Relaxed structures from a DFT study of Cl on C's site in SiC (F-43m)

They can include metastable forms, forms that only their symmetry keeps from distorting, and reference structures, such as a clean host or a free molecule. Many lattices were held, and may come from another functional.

A supercell with the defect (31 C, 1 Cl and 32 Si atoms, charge +2, net moment 1 μB), relaxed in r2SCAN:
64
Lattice="0 8.7081 0 -8.7081 0 0 0 0 8.7081" pbc="T T T"
Cl -7.619 1.089 1.089
C -3.265 1.089 1.089
C -5.423 3.285 1.099
C -1.108 3.285 1.079
C -7.619 5.443 1.089
C -3.265 5.443 1.089
C -5.423 7.6 1.079
C -1.108 7.6 1.099
Si -4.339 2.179 2.179
Si -6.529 4.368 2.179
Si -2.198 4.376 2.191
Si -4.332 6.51 2.191
Si -0.001 6.517 2.179
Si -2.191 8.707 2.179
Si -0.237 2.415 2.415
Si -6.293 8.471 2.415
C -5.423 1.099 3.286
C -1.108 1.079 3.286
C -7.609 3.285 3.286
C -3.27 3.267 3.267
C -5.441 5.438 3.267
C -1.089 5.448 3.267
C -7.629 7.6 3.286
C -3.26 7.619 3.267
Si -6.529 2.179 4.369
Si -2.198 2.191 4.376
Si -4.353 4.355 4.355
Si -0.013 4.376 4.376
Si -6.517 6.51 4.376
Si -2.177 6.531 4.355
Si -4.332 8.694 4.376
Si -0.001 8.707 4.369
C -7.619 1.089 5.443
C -3.265 1.089 5.443
C -5.441 3.267 5.438
C -1.089 3.267 5.448
C -7.619 5.443 5.443
C -3.265 5.443 5.443
C -5.441 7.619 5.448
C -1.089 7.619 5.438
Si -4.332 2.191 6.51
Si -0.001 2.179 6.517
Si -6.517 4.376 6.51
Si -2.177 4.355 6.531
Si -4.353 6.531 6.531
Si -0.013 6.51 6.51
Si -6.529 8.707 6.517
Si -2.198 8.694 6.51
C -5.423 1.079 7.6
C -1.108 1.099 7.6
C -7.629 3.285 7.6
C -3.26 3.267 7.619
C -5.441 5.448 7.619
C -1.089 5.438 7.619
C -7.609 7.6 7.6
C -3.27 7.619 7.619
Si -6.293 2.415 8.471
Si -0.237 8.471 8.471
Si -2.191 2.179 8.707
Si -4.332 4.376 8.695
Si -0.001 4.368 8.707
Si -6.529 6.517 8.707
Si -2.198 6.51 8.695
Si -4.339 8.707 8.707

A supercell with the defect (107 C, 1 Cl and 108 Si atoms, charge +2, net moment 1 μB), relaxed in r2SCAN:
216
Lattice="0 13.0622 0 -13.0622 0 0 0 0 13.0622" pbc="T T T"
Si -8.682 -0.001 -0.001
Si -2.203 2.178 -0.001
Si -0.001 4.38 -0.001
Si -10.884 10.859 -0.001
Cl -11.974 1.088 1.089
C -7.615 1.088 1.089
C -3.271 1.088 1.089
C -9.774 3.289 1.097
C -5.443 3.268 1.089
C -1.112 3.289 1.081
C -11.974 5.447 1.089
C -7.609 5.454 1.093
C -3.277 5.454 1.085
C -9.795 7.62 1.089
C -5.443 7.62 1.089
C -1.091 7.62 1.089
C -11.974 9.792 1.089
C -7.609 9.785 1.085
C -3.277 9.785 1.093
C -9.774 11.95 1.081
C -5.443 11.971 1.089
C -1.112 11.95 1.097
Si -2.203 -0.001 2.178
Si -8.682 2.178 2.178
Si -4.364 2.181 2.181
Si -10.884 4.38 2.178
Si -6.525 4.358 2.18
Si -2.214 4.392 2.191
Si -8.704 6.537 2.18
Si -4.362 6.539 2.181
Si -0.004 6.541 2.181
Si -10.881 8.698 2.181
Si -6.523 8.701 2.181
Si -2.181 8.702 2.18
Si -8.671 10.848 2.191
Si -4.36 10.881 2.18
Si -0.001 10.859 2.178
Si -6.521 13.058 2.181
Si -0.242 2.42 2.42
Si -10.642 12.82 2.42
C -9.774 1.096 3.289
C -5.443 1.088 3.268
C -1.112 1.081 3.289
C -11.966 3.289 3.289
C -7.618 3.266 3.266
C -3.275 3.27 3.27
C -9.796 5.444 3.266
C -5.444 5.445 3.268
C -1.093 5.452 3.27
C -11.974 7.62 3.268
C -7.617 7.618 3.268
C -3.268 7.621 3.268
C -9.792 9.787 3.27
C -5.442 9.794 3.268
C -1.089 9.795 3.266
C -11.982 11.95 3.289
C -7.61 11.969 3.27
C -3.267 11.973 3.266
Si -0.001 -0.001 4.38
Si -10.884 2.178 4.38
Si -6.525 2.18 4.358
Si -2.214 2.191 4.391
Si -8.706 4.356 4.356
Si -4.363 4.362 4.362
Si -0.014 4.392 4.391
Si -10.882 6.537 4.358
Si -6.53 6.532 4.358
Si -2.185 6.541 4.362
Si -8.7 8.699 4.362
Si -4.355 8.707 4.358
Si -0.003 8.702 4.358
Si -10.871 10.848 4.391
Si -6.522 10.877 4.362
Si -2.179 10.884 4.356
Si -8.671 13.048 4.391
Si -4.36 13.059 4.358
C -11.974 1.088 5.448
C -9.796 3.266 5.444
C -5.444 3.267 5.446
C -7.62 5.442 5.442
C -3.268 5.445 5.445
C -9.795 7.618 5.446
C -5.443 7.62 5.444
C -1.091 7.621 5.446
C -7.618 9.794 5.445
C -3.265 9.797 5.442
C -5.442 11.972 5.446
C -1.089 11.973 5.444
C -7.609 1.092 5.454
C -3.277 1.084 5.454
C -1.093 3.27 5.452
C -11.97 5.454 5.454
C -11.978 9.785 5.454
C -9.792 11.969 5.452
Si -8.704 2.18 6.537
Si -4.362 2.181 6.539
Si -0.004 2.181 6.541
Si -10.882 4.358 6.537
Si -6.53 4.358 6.532
Si -2.185 4.362 6.54
Si -8.704 6.532 6.532
Si -4.357 6.534 6.534
Si -0.004 6.539 6.539
Si -10.881 8.701 6.539
Si -6.528 8.706 6.534
Si -2.181 8.707 6.532
Si -8.7 10.877 6.54
Si -4.355 10.881 6.532
Si -0.003 10.881 6.537
Si -10.881 13.058 6.541
Si -6.523 13.059 6.539
Si -2.181 13.059 6.537
C -9.795 1.088 7.62
C -5.443 1.088 7.62
C -1.091 1.088 7.62
C -11.974 3.268 7.62
C -7.617 3.267 7.619
C -3.268 3.267 7.621
C -9.795 5.445 7.619
C -5.443 5.444 7.62
C -1.091 5.445 7.621
C -11.974 7.62 7.62
C -7.619 7.62 7.62
C -3.267 7.62 7.62
C -9.795 9.794 7.621
C -5.443 9.795 7.62
C -1.091 9.794 7.619
C -11.974 11.971 7.62
C -7.617 11.972 7.621
C -3.268 11.972 7.619
Si -10.881 2.181 8.698
Si -6.523 2.181 8.7
Si -2.181 2.18 8.702
Si -8.7 4.362 8.699
Si -4.355 4.358 8.707
Si -0.003 4.358 8.702
Si -10.881 6.539 8.7
Si -6.528 6.534 8.705
Si -2.181 6.532 8.707
Si -8.704 8.707 8.707
Si -4.357 8.706 8.705
Si -0.004 8.701 8.7
Si -10.882 10.881 8.702
Si -6.53 10.881 8.707
Si -2.185 10.877 8.699
Si -8.704 13.059 8.702
Si -4.362 13.059 8.7
Si -0.004 13.058 8.698
C -11.974 1.088 9.792
C -7.609 1.084 9.786
C -3.277 1.092 9.786
C -9.792 3.27 9.787
C -5.442 3.267 9.794
C -1.089 3.266 9.795
C -7.618 5.445 9.795
C -3.265 5.442 9.797
C -11.978 5.454 9.786
C -9.795 7.621 9.794
C -5.443 7.62 9.796
C -1.091 7.618 9.794
C -11.97 9.785 9.786
C -7.62 9.797 9.797
C -3.268 9.794 9.795
C -9.796 11.973 9.795
C -5.444 11.972 9.794
C -1.093 11.969 9.787
Si -8.671 2.191 10.848
Si -10.871 4.392 10.848
Si -0.014 10.848 10.848
Si -2.214 13.048 10.848
Si -10.884 -0.001 10.859
Si -4.36 2.18 10.881
Si -0.001 2.178 10.859
Si -6.522 4.362 10.877
Si -2.179 4.356 10.883
Si -8.7 6.541 10.877
Si -4.355 6.532 10.881
Si -0.003 6.537 10.881
Si -10.882 8.702 10.881
Si -6.53 8.707 10.881
Si -2.185 8.699 10.877
Si -8.706 10.884 10.883
Si -4.363 10.877 10.877
Si -6.525 13.059 10.881
C -9.774 1.081 11.951
C -5.443 1.088 11.972
C -1.112 1.096 11.951
C -11.982 3.289 11.951
C -7.61 3.27 11.969
C -3.267 3.266 11.973
C -5.442 5.445 11.972
C -1.089 5.444 11.973
C -9.792 5.452 11.969
C -11.974 7.62 11.972
C -7.617 7.621 11.972
C -3.268 7.618 11.972
C -9.796 9.795 11.973
C -5.444 9.794 11.972
C -1.093 9.787 11.969
C -11.966 11.95 11.951
C -7.618 11.973 11.973
C -3.275 11.969 11.969
Si -10.642 2.42 12.82
Si -0.242 12.82 12.82
Si -8.671 4.392 13.048
Si -2.214 10.848 13.048
Si -6.521 2.181 13.058
Si -4.36 4.358 13.059
Si -10.881 6.541 13.058
Si -6.523 6.539 13.058
Si -2.181 6.537 13.059
Si -8.704 8.702 13.059
Si -4.362 8.701 13.058
Si -0.004 8.698 13.058
Si -6.525 10.881 13.059
Si -4.364 13.058 13.058

A supercell with the defect (31 C, 1 Cl and 32 Si atoms, charge +2, net moment 1 μB), relaxed in HSE06 with r2SCAN's correction to the forces for the k-mesh:
64
Lattice="0 8.6873 0 -8.6873 0 0 0 0 8.6873" pbc="T T T"
Cl -7.603 1.085 1.088
C -3.259 1.085 1.087
C -5.411 3.276 1.098
C -1.107 3.277 1.077
C -7.603 5.429 1.087
C -3.259 5.429 1.087
C -5.411 7.581 1.077
C -1.107 7.581 1.097
Si -2.186 -0.001 2.173
Si -4.329 2.175 2.173
Si -6.513 4.359 2.173
Si -2.193 4.367 2.185
Si -4.321 6.495 2.185
Si -0.001 6.502 2.173
Si -0.236 2.409 2.407
Si -6.279 8.452 2.407
C -5.411 1.095 3.279
C -1.107 1.075 3.279
C -7.593 3.277 3.279
C -3.263 3.258 3.26
C -5.43 5.425 3.26
C -1.089 5.433 3.26
C -7.613 7.581 3.279
C -3.255 7.599 3.26
Si -4.343 4.345 4.344
Si -2.172 6.516 4.344
Si -0.001 -0.001 4.357
Si -6.514 2.174 4.358
Si -2.193 2.186 4.365
Si -0.013 4.367 4.365
Si -6.502 6.495 4.365
Si -4.321 8.675 4.365
C -7.603 1.085 5.431
C -3.259 1.085 5.431
C -5.43 3.258 5.427
C -1.089 3.258 5.435
C -7.603 5.429 5.431
C -3.259 5.429 5.431
C -5.43 7.599 5.435
C -1.089 7.599 5.427
Si -6.513 -0.001 6.501
Si -4.322 2.186 6.493
Si -0.001 2.175 6.501
Si -2.172 4.345 6.515
Si -6.502 4.366 6.493
Si -4.343 6.516 6.515
Si -0.013 6.495 6.493
Si -2.193 8.675 6.493
C -5.411 1.074 7.583
C -1.107 1.095 7.583
C -7.614 3.277 7.583
C -3.255 3.258 7.602
C -5.43 5.433 7.602
C -1.089 5.425 7.602
C -7.593 7.581 7.583
C -3.263 7.599 7.602
Si -6.277 2.411 8.449
Si -0.236 8.452 8.451
Si -4.329 -0.001 8.685
Si -2.186 2.174 8.685
Si -4.322 4.366 8.673
Si -0.001 4.359 8.685
Si -6.514 6.502 8.685
Si -2.193 6.495 8.673

A supercell with the defect (31 C, 1 Cl and 32 Si atoms, charge +2, net moment 1 μB), relaxed in PBEsol with r2SCAN's correction to the forces for the k-mesh:
64
Lattice="0 8.7165 0 -8.7165 0 0 0 0 8.7165" pbc="T T T"
Cl -7.627 1.09 1.089
C -3.27 1.089 1.091
C -5.428 3.289 1.104
C -1.111 3.288 1.079
C -7.629 5.447 1.091
C -3.27 5.447 1.091
C -5.429 7.606 1.079
C -1.112 7.605 1.104
Si -4.343 2.182 2.18
Si -6.535 4.374 2.18
Si -2.2 4.381 2.193
Si -4.336 6.517 2.193
Si -0.002 6.523 2.181
Si -2.194 8.716 2.181
Si -0.237 2.416 2.416
Si -6.301 8.48 2.416
C -5.429 1.101 3.29
C -1.112 1.076 3.291
C -7.616 3.288 3.29
C -3.274 3.269 3.271
C -5.448 5.443 3.271
C -1.092 5.451 3.272
C -7.641 7.605 3.291
C -3.267 7.625 3.272
Si -6.535 2.182 4.372
Si -2.2 2.194 4.379
Si -4.357 4.36 4.358
Si -0.013 4.381 4.379
Si -6.523 6.517 4.379
Si -2.18 6.538 4.359
Si -4.336 8.704 4.379
Si -0.002 8.716 4.373
C -7.629 1.089 5.449
C -3.27 1.089 5.449
C -5.448 3.269 5.445
C -7.629 5.447 5.449
C -3.27 5.447 5.449
C -1.092 7.625 5.446
C -1.092 3.269 5.453
C -5.448 7.625 5.453
Si -6.535 -0.001 6.522
Si -4.336 2.195 6.515
Si -0.001 2.182 6.522
Si -6.523 4.381 6.515
Si -2.179 4.36 6.536
Si -4.357 6.538 6.536
Si -0.013 6.517 6.516
Si -2.2 8.704 6.515
C -5.428 1.075 7.607
C -1.111 1.101 7.608
C -7.642 3.289 7.607
C -3.266 3.269 7.627
C -1.092 5.443 7.627
C -5.448 5.452 7.627
C -7.616 7.606 7.608
C -3.274 7.625 7.627
Si -6.294 2.423 8.473
Si -0.237 8.48 8.48
Si -4.343 -0.001 8.714
Si -2.193 2.182 8.715
Si -4.336 4.381 8.702
Si -0.001 4.374 8.714
Si -6.535 6.524 8.714
Si -2.2 6.517 8.702
